| Compound | Space group | System | observed | Functional | Calculated band gap [eV] |
|---|---|---|---|---|---|
| Zn$_3$Cu$_2$Au$_4$ | - | (001) thin film, about 12 Å thick (on the ordered crystal's own axes) | - | PBEsol | 0.00 |
| NaAsS$_2$ | C2/c | - | NaAsS2 (P21/c): band gap = 2.23 eV | HSE12 | 2.35 |
| PdTaTiHf | P4mm | (110) surface, 9.1 Å film | - | HSE06 | 0.00 |
| Cd$_2$STe | Pmc2$_1$ | (010) surface, 7.5 Å film | - | HSE06 | 1.70 |
| SnHfSr$_2$O$_6$ | I4/m | (100) surface, 5.7 Å film | - | PBE0@PBE | 5.26 |
| TlCs$_2$As | Amm2 | - | - | HLE16 | 0.75 |
| Hf$_2$N$_2$Se | P6$_3$/mmc | (11$\bar{2}$0) surface, 5.4 Å film | - | HISS | 2.42 |
| Nb2Co7 | C2/m | (001) surface, 17.5 Å film | - | HSE06 | 0.00 |